Q: What does HSE06 hybrid DFT give for Ge2InSbTe5 (Cm)?
A: The calculated band gap is 0.48 eV.

Q: What does GW (G0W0 from PBE) give for KH2PO3Te (Cm)?
A: The calculated band gap is 5.32 eV.

Task: estimate the DFT-LDA result for ordered MoS0.25Se1.75 (Cm) (+2.4% (100) biaxial strain, out-of-plane dimension fixed).
Answer: calculated band gap 0.60 eV

Q: What does r²SCAN+D3(BJ) give for Rb2AgSbCl6 (Fm-3m) (+2.4% (111) biaxial strain, out-of-plane dimension fixed)?
A: The calculated band gap is 1.63 eV.

Q: What does DFT-LDA give for ordered ZnSn0.25Ge0.25Si0.5N2 (P1) ((001) biaxial strain, ε = -3%)?
A: The calculated band gap is 2.17 eV.

Q: What does DFT (PBEsol) give for PbCdGeSe4 (I-4)?
A: The calculated band gap is 1.27 eV.

Task: estimate the rSCAN result for a freestanding sheet of ordered Sn0.5Si0.5STe0.25Se0.75.
Answer: calculated band gap 0.00 eV

In the lab, CrTaO4 (alloy, P42/mnm) shows a band gap of 2.82 eV (UV-vis diffuse reflectance).
Task: estimate the PBE0 result for CrTaO4 (chromium tantalate) (I4_1md) (treated as non-magnetic).
Answer: calculated band gap 0.00 eV

Task: estimate the r2SCAN meta-GGA result for YSc2N3 (I4/mmm).
Answer: calculated band gap 0.40 eV

As measured, SiO2 (P3221) has a band gap of 9.0 eV (quartz, approximate).
Task: estimate the GW (G0W0 from PBE) result for quartz (silicon dioxide) (P3_221).
Answer: calculated band gap 8.86 eV

Task: estimate the HSE06@PBE result for cubic spinel germanium(IV) nitride.
Answer: calculated band gap 3.10 eV

In experiments on AgCl (Fm-3m), the band gap is 3.2 eV (indirect).
Task: estimate the revPBE result for NaCl-type silver(I) chloride.
Answer: calculated band gap 0.93 eV

As measured, unstrained FeSi (B20, P213) has a band gap of 0.06 eV (approximate value).
Q: What does GW (G0W0 from PBE) give for epsilon-iron monosilicide (-1.5% [111] uniaxial strain) (remark: doubtful: the step to a band edge, which was taken from another method's bands, may not hold here)?
A: The calculated band gap is 0.15 eV.

Task: estimate the DFT-LDA result for a freestanding sheet of TaSe2 (tantalum diselenide) (uniaxial ε = -3% along the shortest lattice translation).
Answer: calculated band gap 0.00 eV

Task: estimate the HSE06@PBE result for TaO2H (P4/mmm).
Answer: calculated band gap 2.79 eV

Q: What does r2SCAN meta-GGA give for MgCd2ZnTe4 (Pm)?
A: The calculated band gap is 1.49 eV.

Q: What does GW (G0W0 from PBEsol) give for BiSbSeTe2 (R3m) ((0001) biaxial strain, ε = +1.5%) (remark: doubtful: the gap is so narrow that the bands may be crossed or inverted)?
A: The calculated band gap is 0.04 eV.

In the lab, unstrained BaZr0.5Sn0.5O3 (alloy, Pm-3m) shows a band gap of 4.2 eV (UV-vis diffuse reflectance at room temperature).
Q: What does MS2 give for Ba2ZrSnO6 (P4/mmm) (constrained to the Ba2TiSnO6 lattice)?
A: The calculated band gap is 3.63 eV.

Q: What does DFT (PBEsol) give for MnFe4Co3 (Pm)?
A: The calculated band gap is 0.00 eV.

Task: estimate the rVV10 result for Co2NiIn (I4/mmm).
Answer: calculated band gap 0.00 eV

Measurements on Ba2BiTaO6 (R-3) find a band gap of 3.2 eV (film, 40 nm, optical absorption).
Task: estimate the HSE06@PBE result for cubic double perovskite Ba2BiTaO6.
Answer: calculated band gap 3.77 eV

Task: estimate the DFT (PBEsol) result for TaNbO5 (Pmc2_1) ((001) biaxial strain, ε = -0.75%).
Answer: calculated band gap 2.72 eV

Task: estimate the r2SCAN meta-GGA result for TaVO4 (Pmmm).
Answer: calculated band gap 0.00 eV

Task: estimate the HSE06@PBE result for Ba2ZrPbO6 (P4/mmm) ((001) biaxial strain, ε = +3%).
Answer: calculated band gap 1.34 eV

Q: What does HSE06@PBE give for ordered W0.25Mo0.75S2 (Pmm2)?
A: The calculated band gap is 1.26 eV.

Q: What does DFT (PBE) give for WTiC2 (P3m1)?
A: The calculated band gap is 0.00 eV.

Q: What does DFT (PBE) give for YScInN3 (I4mm)?
A: The calculated band gap is 0.65 eV.

Task: estimate the DFT (PBE) result for KScRu2O6 (Amm2) (constrained to the KScHf2O6 lattice).
Answer: calculated band gap 0.00 eV

Task: estimate the DFT (PBE) result for Ta3Mo3N4 (P4mm) (uniaxial [110] strain of +1%, laterally clamped).
Answer: calculated band gap 0.00 eV

Task: estimate the HSE06@PBE result for SrGe2SiS5 (Cm).
Answer: calculated band gap 1.51 eV

Task: estimate the HSE06 hybrid DFT result for BePbF4 (Pnma).
Answer: calculated band gap 6.69 eV

Task: estimate the DFT (PBE) result for ReW2O9 (P-3m1).
Answer: calculated band gap 0.00 eV